DFT results

delafossite CuAlO2 in R-3m, -3% biaxial strain in the (11-20) plane by r2SCAN meta-GGA => volume 9 Å³ per atom; vs lab value: unstrained CuAlO2 (R-3m): volume = 10.04 Å³/atom (diffraction)
Zn4STe3 in Amm2 by HISS+SOC => volume 26 Å³ per atom
cubic Laves phase NbCo2, +3% uniaxial strain along [111] by HSE06 hybrid DFT => volume 12 Å³ per atom; vs lab value: unstrained NbCo2 (Fd-3m): volume = 12.95 Å³/atom (diffraction)
cubic MoGe in P213 by HISS => volume 15 Å³ per atom
tetragonal K5LiO2Po in P4/mmm by r²SCAN+D3(BJ)-ATM => volume 29 Å³ per atom
trigonal NaLiZnS2 in P3m1 by HSE06 hybrid DFT => volume 18 Å³ per atom
orthorhombic V2TaNbC4 in Pmmm by HSE06 hybrid DFT => volume 10 Å³ per atom
Ba2Mg3CdSb4 in C222 by HSE06 hybrid DFT => volume 31 Å³ per atom
orthorhombic Hg2ZnTe3 in Imm2 by DFT (PBEsol) => volume 32 Å³ per atom
tetragonal Rb4TeSe in P4/mmm by TM => volume 46 Å³ per atom
Mg2Y2CuAu3 in I4mm by DFT (PBEsol) => volume 19 Å³ per atom
VPt3 in Pm-3m, +2% uniaxial strain along [111] by r2SCAN meta-GGA => volume 15 Å³ per atom; vs lab value: unstrained VPt3 (Pm-3m): volume = 14.49 Å³/atom (diffraction)
Cs2KMoBrF5 in I4mm, +1.5% biaxial strain in the (001) plane by DFT (PBEsol) => volume 24 Å³ per atom
rhombohedral Pb2Ge2STe3 in R3m, +1.2% biaxial strain in the (0001) plane by DFT-LDA => volume 28 Å³ per atom
GaVO4 in Cmcm by SCAN+rVV10 => volume 11 Å³ per atom
cubic TiTaMnNi in F-43m, +1% biaxial strain in the (001) plane by OFR2 => volume 14 Å³ per atom
BiSb3O8 in C2, +1% biaxial strain in the (001) plane by r2SCAN meta-GGA => volume 13 Å³ per atom
trigonal GaBNP in P3m1, -4.5% biaxial strain in the (10-10) plane by r2SCAN meta-GGA => volume 11 Å³ per atom
Ca3Al2S6 in R3 by r2SCAN meta-GGA => volume 25 Å³ per atom
Cs2KSbF6 in Fm-3m by DFT (PBEsol) => volume 21 Å³ per atom
hexagonal LaZrCu2Ga2 in P-6m2 by r²SCAN+D3(BJ)+SOC => volume 19 Å³ per atom
In4SbAsBi2 in I-4 by HSE06 hybrid DFT => volume 35 Å³ per atom
trigonal Nb2PtS4Se2 in P3m1 by r²SCAN+rVV10 => volume 20 Å³ per atom
Tl3In2Cl2Br3 in Cm, +2.4% biaxial strain in the (001) plane by HSE06 hybrid DFT => volume 37 Å³ per atom